Formula & Symmetry & System & Functional & Remark & Result & experimental value \\
\hline
Tl4SeI2 & Cmce & (111) surface & r2SCAN+rVV10 & perhaps lowered by a distortion & surface energy 0.16 J/m² & - \\
wurtzite-stannite MgCu$_2$SiSe$_4$ & - & - & r2SCANh & - & volume per atom 22.0 Å3/atom & volume = 21.98 Å³/atom (293 K, diffraction) \\